First-principles data

When C24Cl16N2 in P21/c is calculated with r2SCAN+D3(BJ), the atomic volume is 17.6 Å^3/atom. We ran OFR2 on D022 ZrAl3 and found that its atomic volume is 17.2 Å^3/atom. We ran MS2 on Cd6S2SeTe3 in Cm (+2% biaxial strain in the (001) plane) and found that its atomic volume is 30.6 Å^3/atom. We ran GGA-PBEsol on VGe2 in Fddd and found that its atomic volume is 14.3 Å^3/atom. When Mo2Co2Al in Immm is calculated with EAM (force field), the atomic volume is 14.4 Å^3/atom. We ran PET-OMat-S (machine-learned potential) on face-centered cubic Rh and found that its atomic volume is 14.0 Å^3/atom. As measured, it has a volume of 13.75 Å³/atom (diffraction). We ran PET-OMat-S (machine-learned potential) on SrMg5Se6 in C2/m and found that its atomic volume is 22.6 Å^3/atom. We ran r2SCAN+D3(BJ) on C6H3F3 in C2/c and found that its atomic volume is 10.7 Å^3/atom. In experiments on it, the volume is 11.65 Å³/atom (233 K, diffraction). When PdTaF6 in Fm-3m (at p = 4 GPa) is calculated with r²SCAN, the atomic volume is 18.2 Å^3/atom. When tetragonal Cr2B ((001)-plane biaxial strain: -2%) is calculated with GGA-PBEsol, the atomic volume is 8.9 Å^3/atom. As measured, unstrained Cr2B (I4/mcm) has a volume of 9.67 Å³/atom (diffraction). When C10H8I2N2Pt in C2/c (at p = 2 GPa) is calculated with rVV10, the atomic volume is 11.6 Å^3/atom. When C10H8I2N2Pt (C2/c) at ambient pressure is measured, the volume is 13.24 Å³/atom (295 K, diffraction). When PdCuGa2 in P4/mmm is calculated with HSE03, the atomic volume is 14.2 Å^3/atom. When Ta2NiSi3 in Fmmm is calculated with r²SCAN, the atomic volume is 14.2 Å^3/atom. When AuIn in Pnma (uniaxial strain ε = +3.6% along [100]) is calculated with r2SCAN+SOC, the atomic volume is 21.1 Å^3/atom. When Sr2Au2AsSb in P-6m2 is calculated with MACE-MPA-0 (machine-learned potential), the atomic volume is 27.1 Å^3/atom. When Bi2OS2 in P21/c is calculated with GGA-PBEsol, the atomic volume is 21.1 Å^3/atom. We ran MACE-MPA-0 (machine-learned potential) on InMnVF6 in P312 and found that its atomic volume is 18.2 Å^3/atom. When MgCd3Se2Te2 in Cmmm is calculated with GGA-PBEsol, the atomic volume is 24.5 Å^3/atom. When SrTa4O11 in P6322 (at p = 4 GPa) is calculated with r²SCAN, the atomic volume is 12.9 Å^3/atom. In the lab, SrTa4O11 (P6322) at ambient pressure shows a volume of 13.05 Å³/atom (295 K, diffraction). When Co2Ga2Ge in P-3m1 (+1% biaxial strain in the (0001) plane) is calculated with PET-OMat-S (machine-learned potential), the atomic volume is 14.0 Å^3/atom. When Pd8In in I4/mmm is calculated with LDA, the atomic volume is 14.6 Å^3/atom. When MgY2HfO6 in R-3 is calculated with HSE, the atomic volume is 12.5 Å^3/atom. When Al3VO7 in R3m is calculated with HSE, the atomic volume is 10.9 Å^3/atom. We ran GGA-PBEsol on Zr2CoNiSi2 in C2/m (uniaxial strain ε = +0.75% along [100]) and found that its atomic volume is 14.5 Å^3/atom.